{"formula": "PtCrSnO6", "sg": "P42nm", "case": "at 600 K", "xc": "r²SCAN", "κ_lat [W/m-K]": 11, "κ_lat without phonon-isotope scattering [W/m-K]": 11, "lattice thermal conductivity of a polycrystal with 100 nm grains [W/m-K]": 7.0, "lattice thermal diffusivity [mm²/s]": 3.0, "ρc_v [MJ/(m³ K)]": 3.49, "mode-heat-capacity-weighted average anharmonic linewidth as a percentage of frequency": 1.8}
{"formula": "Ge2MnSe4", "sg": "R-3m", "case": "at 600 K", "xc": "r²SCAN+rVV10", "remark": "metallic, and in good metals electrons carry most of the heat; the lattice part leaves out scattering by electrons, so may be too high", "κ_lat [W/m-K]": 1.9, "κ_lat without phonon-isotope scattering [W/m-K]": 1.9, "lattice thermal conductivity of a polycrystal with 100 nm grains [W/m-K]": 1.6, "lattice thermal diffusivity [mm²/s]": 1.0, "ρc_v [MJ/(m³ K)]": 1.88, "mode-heat-capacity-weighted average anharmonic linewidth as a percentage of frequency": 3.5}
{"formula": "marcasite-type ruthenium diarsenide", "case": "at 300 K", "xc": "r²SCAN", "a-axis lattice thermal conductivity [W/m-K]": 34, "κ_L,b [W/m-K]": 34, "κ_lat (c axis) [W/m-K]": 37, "expt.": "thermal conductivity 16 W/(m K) (polycrystal, 295 K, laser flash)"}
{"formula": "DyOPZn", "sg": "R-3m", "case": "at 300 K", "xc": "r²SCAN", "a-axis lattice thermal conductivity [W/m-K]": 9.2, "κ_L,b [W/m-K]": 9.2, "κ_lat (c axis) [W/m-K]": 5.1}